Q: What does PBEsol give for Hf2SiGe in Pmmm?
A: The V/N is 17.6 Å3/atom.

Task: estimate the LDA result for C$_4$O$_2$Se$_4$ in P2$_1$/c (at 1.5 GPa).
Answer: V/N 16.1 Å3/atom

Q: What does r2SCAN+D3(BJ) give for Ga$_4$Al$_4$Te$_3$SeS$_4$ in P3m1 (-4.5% uniaxial strain parallel to [11$\bar{2}$0])?
A: The V/N is 24.7 Å3/atom.

Q: What does r2SCAN give for ZrNbGe2 in P-6m2 (at 5 GPa)?
A: The V/N is 18.6 Å3/atom.

Q: What does PBEsol give for K$_2$VBr$_6$ in Fm$\bar{3}$m (alternating spin-up and spin-down (001) planes)?
A: The V/N is 29.2 Å3/atom.

Q: What does r2SCAN give for B1 cadmium(II) telluride ((110) plane strained biaxially by -0.75%)?
A: The V/N is 27.9 Å3/atom.
When unstrained CdTe (F-43m) is measured, the volume is 34.01 Å³/atom (diffraction).

Task: estimate the PET-OMat-S (machine-learned potential) result for Cu$_2$AuInTiSe$_4$ in P$\bar{4}$2m.
Answer: V/N 25.7 Å3/atom

Task: estimate the LDA result for K2O in Pnma.
Answer: V/N 17.9 Å3/atom
Experimentally, K2O (Fm-3m) has a volume of 22.22 Å³/atom (diffraction).